When ordered Sc0.5Al0.5N in P4/mmm, #123 (+2% biaxial strain in the (001) plane, other dimensions held) is calculated with WC, the energy relative to the unstrained cell is 12.32 meV/atom and the mean in-plane stress, positive in tension is 9.596 GPa.

Experimentally, LaPd2In (P63/mmc) has a volume of 21.84 Å³/atom (293 K, diffraction). When LaPd2In in P6_3/mmc, #194 is calculated with PET-OMat-S (machine-learned potential), the volume is 22 Å³/atom.